First-principles data

Crystal, Space group, Functional, Volume [Å³ per atom], expt.
suredaite (PbS3Sn), -, r²SCAN+rVV10, 23.5, -
Cl6Cu3Ho, P31m, DFT (r2SCAN), 23.8, -
Ta2C, Pnnm, DFT-PBE, 13.9, "Ta2C (P-3m1): volume 13.77 Å³/atom (293 K, diffraction)"
BGaMo, I41/amd, DFT (r2SCAN), 11.6, -
BiCdIO2, P4mm, rev-vdW-DF2, 23.2, -
β-platinum diiodide, -, r²SCAN+D4, 33.2, -
K2Th2P3F, R-3m, DFT (r2SCAN), 26.6, -
FSb2SeSr, C2/m, r²SCAN+rVV10, 25.3, -